Simulation summary

Formula, Symmetry, Method, Remark, Result, expt.
La₂Cu₃Ga₂, C2/m, r2SCAN, -, 5d-projected local density of states at the Fermi level per eV per lanthanum atom 1.20; 4f-projected local density of states at the Fermi level per eV per lanthanum atom 0.10; 3d-projected local density of states at the Fermi level per eV per copper atom 0.13; 4s-projected local density of states at the Fermi level per eV per gallium atom 0.044; 4p-projected local density of states at the Fermi level per eV per gallium atom 0.73, -
C7H2BrF4NO, P-1, HSE06, -, calculated smallest valence-to-conduction band separation at the same k-point 3.81 eV; calculated E_gap with SO coupling 3.69 eV, -
SrCa₂Mg, P4mm, r2SCAN, -, 4d-projected local density of states at the Fermi level per eV per strontium atom 1.21; 3d-projected local density of states at the Fermi level per eV per calcium atom 0.78, -
CaLaBr₄, C2/c, r2SCAN+rVV10, -, imaginary part of the interband dielectric function at 3 eV 0.32; imaginary part of the interband dielectric function at 5 eV 0.13, -
Sc5Hf2Zr4, C2/m, r2SCAN, -, E_form 0.06 eV per atom, -
ZrTi₂AuO, P4/mmm, r2SCAN, -, 4d-projected local density of states at the Fermi level per eV per zirconium atom 0.41; 3d-projected local density of states at the Fermi level per eV per titanium atom 0.68; 5d-projected local density of states at the Fermi level per eV per gold atom 0.067; 2p-projected local density of states at the Fermi level per eV per oxygen atom 0.030, -
Ca₂CoSi₂O₇, P4̄2₁m, HSE06, -, largest absolute integrated magnetization in any Co atomic sphere 2.51 μB, "ordered moment 3.1 μB (melilite (averaged tetragonal structure), single crystal, for Co, 2 K, single-crystal neutron diffraction)"
Rh₈SnSb₂, Immm, r2SCAN, -, electronic density of states at the Fermi level N(EF) 0.54 per eV per atom, -
Sc₄Rh₇Sb₆, Im3̄m, r2SCAN, -, occupation n_3d per Sc atom 1.8; centre of gravity of the occupied Sc 3d states with respect to the Fermi energy -2.70 eV; occupation n_4d per Rh atom 8.5; centre of gravity of the occupied Rh 4d states with respect to the Fermi energy -3.02 eV; occupation n_5s per Sb atom 1.5; centre of gravity of the occupied Sb 5s states with respect to the Fermi energy -10.71 eV, -
TlPaSe3, R-3, r2SCAN+rVV10 shifted to the HSE06 gap, -, "refractive index in the long-wavelength limit 2.82; ion-clamped dielectric constant 7.95; real refractive index (589 nm) 3.44; optical birefringence (λ → ∞) 0.175; Δn at 589 nm 0.192; E_onset (direct absorption, α = 1/μm) 1.61 eV", -
Y₂CuZn₃Al₄, P4̄m2, r2SCAN, -, color coordinate L* 78; CIE 1976 a* coordinate 0.00; CIELAB yellow-blue coordinate b* 0.00; C* (CIELAB color) 0.00, -
C₂₂H₁₈CoN₂O₁₀, P1̄, r2SCAN+rVV10, -, "occupation n_2p per N atom 3.6; nitrogen 2p band centre (filled states only, valence band top at zero) -5.31 eV; occupation n_1s per H atom 0.6; hydrogen 1s band centre (filled states only, valence band top at zero) -7.16 eV; occupation n_3d per Co atom 7.2; cobalt 3d band centre (filled states only, valence band top at zero) -1.82 eV", -
Hf3TaC4, R-3m, r2SCAN, -, electronic density of states at the Fermi level N(EF) 0.20 per eV per atom, -
YScCo₂Al, Imm2, r2SCAN, "metallic, and in good metals electrons carry most of the heat", B/G ratio 2.74; longitudinal sound velocity vL 5.13 km s⁻¹; shear-wave speed cs 2.54 km s⁻¹; average sound velocity 2.85 km s⁻¹; Debye temp. 328 K; minimum phonon thermal conductivity 0.85 W/(m K), -
HfCoRh2, P4/mmm, r2SCAN, -, electronic density of states at the Fermi level N(EF) 0.49 per eV per atom, -
Rb₂PtBr₂Cl₄, I4/mmm, HSE06, -, calculated smallest valence-to-conduction band separation at the same k-point 2.66 eV; calculated E_gap with SO coupling 2.43 eV; calculated smallest direct gap including spin–orbit coupling (SOC) 2.48 eV, -